Within HSE06, Cu2Cd3Ge2S8 [P-4] is found to have a computed minimum vertical gap between the valence and conduction bands of 1.98 eV and a computed SOC-corrected band gap of 1.97 eV.
PbNiO3 [Pnma] was studied in HSE06, where its formation energy from the elements equals -1.01 eV per atom.
HoCuO2 [R-3m] was studied in r2SCAN, where its ion-clamped dielectric constant (r²SCAN) equals 4.68.
Within HSE06, NaBeN [Cmce] is found to have a computed minimum vertical gap between the valence and conduction bands of 2.46 eV.
Within r2SCAN, Sc9Mg3O2 [P-3m1] is found to have a modulus of rigidity (G) of 50 GPa and an elastic modulus (E) of 122 GPa.
Within r2SCAN, Pt4CuBe2 [I4/mmm] is found to have a V/N of 12.5 Å³/atom.
LiSr2IrO6 [I4/m] was studied in HSE06, where its computed minimum vertical gap between the valence and conduction bands equals 0.36 eV.
The (0001) surface of YInSe2 [R-3m] was studied in r2SCAN+rVV10, where its surface energy γ equals 0.23 J/m².
a (0001)-oriented Zr15Ge6C10 surface [P-3m1] was studied in r2SCAN, where its surface energy γ equals 1.07 J/m².
Within HSE06, GaNb4Se8 [R3m] is found to have a computed minimum vertical gap between the valence and conduction bands of 0.90 eV.
SrCu2GeSe4 [I-42m] was studied in the study of doping limits (r2SCAN, against HSE06's band edges), where its n-type dopability limit below the conduction-band minimum (CBM) equals 1.20 eV.
K7Sc8SbSe18 [C2/m] was studied in r2SCAN+rVV10, where its magnetization M equals 0.00 μB per atom.
Cu17ZnP9 [I-4m2] was studied in revTPSS, where its V/N equals 13.3 Å³/atom.
Within HSE06, as a correction to r2SCAN+rVV10, the (0001) surface of WS2 [P63/mmc] is found to have an E_vac − E_VBM (HSE06) of 5.24 eV and an E_vac − E_CBM (HSE06, most stable face) of 3.95 eV. In experiments on WS2 (R3m), the ionisation energy is 5.74 eV (film, 1 layer) and the electron affinity is 3.62 eV (film, 1 layer, inverse photoemission with UPS).
Within r2SCAN, NiGe2 [Fm-3m] is found to have a formation energy from the elements of -0.12 eV per atom.
Ti7Cd2Al2C4 [P-3m1] was studied in r2SCAN+rVV10, where its formation energy from the elements equals -0.75 eV per atom.
Zn2P2Se6 [C2/m] was studied in HSE06, where its computed minimum vertical gap between the valence and conduction bands equals 2.40 eV and its computed SOC-corrected band gap equals 2.10 eV.
Within r2SCAN, Sc3CO2 [Immm] is found to have a V/N of 11.6 Å³/atom.
K4SnSe4 [Pnma] was studied in the study of doping limits (r2SCAN, against HSE06's band edges), where its Fermi-level limit for hole doping, measured upward from the top of the valence band equals 0.38 eV.
CuSbSe [Pmn21] was studied in r2SCAN, where its formation energy from the elements equals -0.10 eV per atom.
Within HSE06, Ag2BiO4 [I41/a] is found to have a V/N of 13.2 Å³/atom.
Within r2SCAN, RbHg4In2Ga3Se6S6 [P1] is found to have a V/N of 26.8 Å³/atom.
a (0001)-oriented MgPdTeO6 surface [P-31c] was studied in r2SCAN, where its VBM depth below vacuum equals 8.34 eV.
Within r2SCAN+rVV10, BaMg4Te4S [P213] is found to have a V/N of 33.4 Å³/atom.
The (10-14) surface of Sc5N4 [R-3m] was studied in r2SCAN, where its E_vac − E_F equals 2.87 eV.
Within HSEsol, Mg3V2O8 [Cmce] is found to have a V/N of 10.8 Å³/atom.
Within r2SCAN, LiAsTeO6 [P-31c] is found to have a V/N of 11.2 Å³/atom.
Ba21OSe6S8F12 [P-31m] was studied in r2SCAN, where its V/N equals 28.4 Å³/atom.
Within r2SCAN, PdAg3 [Pmm2] is found to have a bulk modulus B_0 of 121 GPa.
Within r2SCAN, Na2ZnSiO4 [Pc] is found to have an energy gain upon hole self-trapping of 0.57 eV and a self-trapped hole level depth of 1.68 eV.
Within r2SCAN+U, Cs3Mo2O8 [C2/c] is found to have a bulk modulus B_0 of 19 GPa.
AgGaTe2 [Pna21] was studied in r2SCAN+rVV10, where its computed energy gap equals 0.89 eV. When AgGaTe2 (chalcopyrite, I-42d) is measured, the band gap is 1.31 eV (300 K, direct).